With vdW-DF-cx, we obtain for MgCr2O4 in Cmcm a single-crystal elastic constant C33 of 374 GPa, a single-crystal elastic constant C44 of 120 GPa and a single-crystal elastic constant C66 of 127 GPa.
With LAK, we obtain for InN a formation energy from the elements of -0.2 eV/atom. In experiments on it, the formation enthalpy is -4.2 kcal/mol (298 K).
With PBE+D3, we obtain for MnPS3 in C2/m (remark: D3 may have made this false) an a-axis length of 5.954 Å, a b of 10.330 Å, a c of 6.623 Å and a beta of 107.19 °. In experiments on it, a = 6.083, b = 10.534, c = 6.801 Å (powder XRD refinement, on the paper's own axes).
With vdW-DF3-opt2, we obtain for monoclinic KClO3 in P2_1/m an a-axis length of 4.624 Å, a b of 5.553 Å, a c of 6.862 Å and a beta of 108.18 °. Experiment gives it a = 4.657, b = 5.591, c = 7.099 Å (single crystal, single-crystal X-ray diffraction, on the paper's own axes).
With revPBE+D3, we obtain for CsYHgSe3 in Cmcm a volume of 31 Å^3/atom. Measurements on CsYHgSe3 (Cmcm) find a volume of 30.65 Å³/atom (153 K, diffraction).
With revPBE+D3, we obtain for Na2Ti6O13 in C2/m an a-axis length of 15.048 Å, a b of 3.739 Å, a c of 9.221 Å and a beta of 99.01 °.
With PBE0, we obtain for Fe2MnGa in Fm-3m a volume of 14 Å^3/atom.
Calculations on Cr23C6 in Fm-3m with r2SCAN+D4 yield a volume of 10 Å^3/atom. When it is measured, the volume is 10.41 Å³/atom (diffraction).
Calculations on Fe2VSn in Fm-3m with PET-OMATPES (a learned potential that was trained on r2SCAN), at its own relaxed structure and not DFT's yield a formation energy from the elements of 0.0 eV/atom.
Calculations on ZnSO4·7H2O in P212121 with vdW-DF-cx yield a volume of 9 Å^3/atom.
With G0W0@r2SCAN, we obtain for NaGe3P3 in Pmc2_1 (at the r²SCAN equilibrium geometry) a calculated lowest direct bandgap of 2.31 eV.
Calculations on B2 ScPt in Pm-3m with PBE0 yield a volume of 18 Å^3/atom. As measured, ScPt (Pm-3m) has a volume of 17.48 Å³/atom (diffraction).